Simulation summary

- ZnNiRhMn (space group Pmmm): PBEsol+DMFT calculated energy gap 0.00 eV
- PbSnO3 (space group P4mm): rSCAN calculated energy gap 1.94 eV; vs lab value: PbSnO3 (Fd-3m): band gap = 2.8 eV (powder, UV-vis diffuse reflectance)
- HfZrV6Ge4 (space group Amm2), on the lattice of HfZrTi6Ge4: HISS calculated energy gap 0.00 eV
- GaIn<sub>3</sub>PAs<sub>3</sub> (space group P3m1), -0.75% biaxial strain parallel to (0001): PBE0 calculated energy gap 1.24 eV
- Nb<sub>3</sub>Hf<sub>2</sub>Te<sub>4</sub> (space group Cm), under +3.6% shear between [001] and [010]: r2SCAN+D3(BJ)-ATM calculated energy gap 0.00 eV
- GaIr<sub>2</sub>Fe<sub>4</sub>Ge (space group P-4m2): GGA-PBEsol calculated energy gap 0.00 eV
- InCuCo<sub>4</sub> (space group F-43m), parallel spins: LDA+SOC calculated energy gap 0.00 eV
- Zr2HfCu3 (space group P4/mmm): HSE calculated energy gap 0.00 eV
- AlMg$_2$NaSe$_4$ (space group I$\bar{4}$2m, tetragonal): HSE calculated energy gap 3.56 eV
- In<sub>2</sub>Pt<sub>5</sub>Sc (space group I4/mmm), +0.75% biaxial strain parallel to (001): LDA calculated energy gap 0.00 eV
- lanthanum aluminium oxide (space group Imma), same cell size and shape as LaVO<sub>3</sub>: TM calculated energy gap 3.77 eV; vs lab value: unstrained LaAlO3 (R-3c): band gap = 5.6 eV (single crystal, optical measurement)
- Ni<sub>2</sub>Ca<sub>2</sub>O<sub>5</sub> (space group P4/mmm), +1.2% biaxial strain parallel to (110): LDA calculated energy gap 0.00 eV